Calculated properties

DFT-PBEsol predicts that ZnGePAs(11-20) (space group R3m) (8.0 Å film) (remark: doubtful: it includes the strain energy of another functional's geometry) has a surface energy γ of 0.57 J/m2.

DFT-PBE predicts that an indium substitutional on lead (site 2 of 4) in Pb3S2Se (space group Cmmm) (8.33% In) has a cell parameter a of 6.098 Å, a lattice constant b of 18.20 Å, a lattice parameter c of 6.036 Å, a mean dopant-site bond length (CN = 6) of 2.978 Å and a relative change in volume per atom of -0.704 %.

PBE+D3(BJ) predicts that the (11-20) surface of MgZn3O4 (space group R3m) (4.8 Å film) (remark: doubtful: it includes the strain energy of another functional's geometry) has a surface energy γ of 1.38 J/m2.

DFT-HSE06 gives an atomically thin sheet of Hf6S10TeSe a theoretical energy band gap of 1.38 eV.

DFT-PBEsol gives a sheet of TiSe2 a WF of 5.34 eV.

DFT-PBE gives an atomically thin sheet of BiSbSe3 a CBM depth below vacuum of 5.01 eV.

HSE06@PBE predicts that an atomically thin sheet of GaSe (space group P-6m2) (2 layers) has a CBM depth below vacuum of 3.59 eV. Experiment gives GaSe (phase not stated) an electron affinity of 3.35 eV.

DFT-PBE gives Ca6AuMg (space group C2/m) a theoretical energy band gap of 0.00 eV.

DFT-r2SCAN predicts that Fe3NiP2 (space group Pmn21) has a D(E) averaged from about 0.4 eV below to about 0.4 eV above EF of 0.445 states/eV per atom, a spin polarization near EF of -27.97 % and a maximum site-projected spin moment of 2.006 μ_B.

DFT-PBE gives Zr2TaNb5N5 (space group Pmm2) a D(E) averaged from about 0.4 eV below to about 0.4 eV above EF of 0.590 states/eV per atom.

vdW-DF-C09 gives the (110) surface of Pd (space group Fm-3m) (5.5 Å film) a WF of 5.03 eV. Experiment gives it a work function of 5.2 eV ((110) face).

DFT-PBEsol predicts that B2AsSb(11-20) (space group P3m1) (7.1 Å film) has a CBM depth below vacuum of 4.28 eV.

AM05 predicts that Ge substituting for Si (next to 2 Ni, 4 Pt and 5 Si) in PtNiSi2 (space group Pm) (16.7% Ge) has a D(E) averaged from about 0.4 eV below to about 0.4 eV above EF of 0.302 states/eV per atom.

DFT (LDA) predicts that Ge2Si (space group Pmn21) has a theoretical largest energy gap near the Fermi level of 0.390 eV and a theoretical energy of the lowest unoccupied state relative to the highest occupied state of 0.390 eV.

rev-vdW-DF2 predicts that CdTeMoO6 (space group P-421m) has an atomic volume of 14.1 Å³ per atom. In experiments on CdTeMoO6 (P-421m), the volume is 14.05 Å³/atom (diffraction).

DFT-HSE06 gives BiCuSeO(1 0 0) (space group P4/nmm) (5.8 Å film) (remark: doubtful: the step to a band edge, which was taken from another method's bands, may not hold here) a WF of 4.10 eV.

DFT (LDA) gives Hf3ZrMo2N6 (space group R3) a D(E) averaged from about 0.4 eV below to about 0.4 eV above EF of 0.453 states/eV per atom.

HSEsol predicts that Pb5S3SeTe(11-20) (space group R3m) (4.3 Å film) has a theoretical min. direct gap of 2.125 eV.

rev-vdW-DF2 predicts that an aluminum substitutional on silicon (site 1 of 2) in Sn2Si3Ge5 (space group C2) (1 in 9) has a theoretical largest energy gap near the Fermi level of 0.253 eV and a theoretical energy of the lowest unoccupied state relative to the highest occupied state of 0.000 eV.

DFT-PBEsol gives K4Na4AsPCl2 (space group Pm) a Voigt–Reuss–Hill shear modulus of 6.99 GPa, a VRH Young's modulus of 18.07 GPa, a highest zone-center phonon frequency of the computed cell of 234.1 1/cm, a K2Na2PCl–K2Na2AsCl mixing energy (Pmn21 endmembers as reference) of 0.474 meV/atom, a Hill-averaged Poisson ratio of 0.293 and a longitudinal wave velocity of the polycrystalline aggregate of 3.417 km/s.

PBE+D3(BJ) predicts that rock salt MgO(1 1 0) (10.4 Å film) has a CBM depth below vacuum of 2.73 eV. When MgO (rocksalt, Fm-3m) is measured, the electron affinity is 0.85 eV (300 K).

WC predicts that the (100) surface of LiSiNO (space group Pca21) (10.4 Å film) has a theoretical min. direct gap of 3.704 eV.

PET-OMat-S (machine-learned potential) gives Sc4FeCo3Rh4 (space group P2/m) an atomic volume of 15.2 Å³ per atom.

DFT-PBE predicts that a (001) surface slab of In (about 11 Å thick, with Sn for the outermost In) has a WF of 4.07 eV.